First-principles data

rhombohedral RbMoF₆ in R3̄
functional: DFT (r2SCAN)
density ρ: 3.841 g/cc
mean nearest-neighbour distance: 2.020 Å
lattice constant a: 7.631 Å
lattice parameter c: 7.597 Å
⟨d⟩ from the Mo site to its 6 NNs: 1.888 Å
lab value: a = 7.63 Å (powder X-ray diffraction)

rhombohedral Ca₂BiIO₆ in R3
functional: GAM
enthalpy of formation: -1.48 eV/atom

CsTlPb2Cl6 in R3
functional: DFT (LDA)
remark: doubtful: it relaxed to a cell whose proportions differ from the given one's by over 8%
lowest zone-centre optic mode frequency (negative when imaginary): 36.64 1/cm

cubic Zr₄GaN₃ in Pm3̄m
functional: DFT (r2SCAN)
enthalpy of formation: -1.16 eV/atom

CrB-type YSi in Cmcm, -3% uniaxial strain along [010]
functional: CHGNet 0.3.0 (machine-learned potential)
volume: 21.6 Å^3/atom

rhombohedral KNa₂BiBr₆ in R3, under biaxial strain of -0.8% in the (0001) plane
functional: hybrid DFT (HSE06)
calculated energy band gap: 4.55 eV

cubic ScCu₄Zn in F4̄3m
functional: rev-vdW-DF2
enthalpy of formation: -0.22 eV/atom

cubic MnAu₂Ga in Fm3̄m, fixed MnCu₂Ga cell
functional: hybrid DFT (HSE06)
lowest zone-centre optic mode frequency (negative when imaginary): 126.0 1/cm

monoclinic CuAlS₂ in Pm, under an applied pressure of 0.5 GPa
functional: HSE06+D3(BJ)
calculated minimum direct band gap: 2.523 eV
lab value: CuAlS2 (I-42d) at ambient pressure: band gap = 3.45 eV

cubic Pd₂AgZn in Fm3̄m, under an applied pressure of 16 GPa
functional: DFT (r2SCAN)
lattice constant a: 6.045 Å
density ρ: 11.61 g/cc
mean nearest-neighbour distance: 2.618 Å

hexagonal HfTa₂Ti₃N₆ in P6̄m2
functional: DFT (r2SCAN)
resistivity ρ at 300 K: 66.7 uOhm cm

hexagonal Ti₆HfSiC₄ in P6̄m2
functional: DFT (r2SCAN)
calculated energy band gap: 0.00 eV